Calculations on Al3GaTlAs5 (Imm2, orthorhombic) with r²SCAN yield a formation energy of -0.44 eV/atom. With GGA-PBEsol, we obtain for SnRhBaGe2 (I4mm, tetragonal) a resistivity at 300 K of 22.6 μΩ cm. Calculations on CuNiCaSi (P6_3mc, hexagonal) with r²SCAN yield a density of 4.593 g/cm³, a mean distance to the nearest neighbour of 2.473 Å, a lattice constant a of 4.012 Å, a lattice constant c of 9.879 Å and a mean distance from the Ca site to its 14 nearest neighbours of 3.194 Å. With GGA-PBEsol, we obtain for K2Cd2SnTe4 (C2/m) a lowest optical phonon at the zone centre (negative if imaginary) of 33.67 cm⁻¹, a mean electronic relative permittivity of 8.573 and a long-wavelength refractive index (mean over directions) of 2.928. With LDA, we obtain for TiN2O6F2 (P-3) (remark: doubtful: it includes the strain energy of another functional's geometry) a formation energy of -1.21 eV/atom. Calculations on InCu2 (Cmcm, orthorhombic) (+1.5% biaxial strain in the (001) plane, other dimensions held) with WC yield a density of states within about 0.2 eV of the Fermi level of 0.285 states/eV per atom. With HSE, we obtain for ordered Ta2.5Nb0.5Rh (P-4m2, tetragonal) (remark: doubtful: it includes the strain energy of another functional's geometry) a formation energy of -0.43 eV/atom. With LDA, we obtain for potassium niobate (R-3, rhombohedral) a computed band gap of 3.96 eV. With OFR2, we obtain for WGaAl2 (I4/mmm) a computed band gap of 0.00 eV. Calculations on silver gallium telluride (R3m, rhombohedral) (on the lattice of AgInTe2) with r²SCAN yield a computed band gap of 0.00 eV. Measurements on unstrained AgGaTe2 (I-42d) find a band gap of 1.32 eV. Calculations on Ir5Cr (Cmmm, orthorhombic) with r²SCAN yield a formation energy of -0.15 eV/atom. With r²SCAN, we obtain for Al4CSO3 (Cmc21) an electron effective mass of 0.35 m_e. With GGA-PBEsol, we obtain for InSrF6 (Fm-3m, cubic) (on the lattice of CaInF6) a lowest optical phonon at the zone centre (negative if imaginary) of -82.33 cm⁻¹. With r²SCAN, we obtain for ScKTeSe (P1, triclinic) a mean electronic relative permittivity of 6.414 and a long-wavelength refractive index (mean over directions) of 2.533. With HSE, we obtain for Ni2Cu2PdSc (Imm2, orthorhombic) a volume of 13.2 Å³/atom. Calculations on CuAgCaSi2 (I-4m2, tetragonal) (at 4.5 GPa) with GGA-PBEsol yield a volume of 16.4 Å³/atom.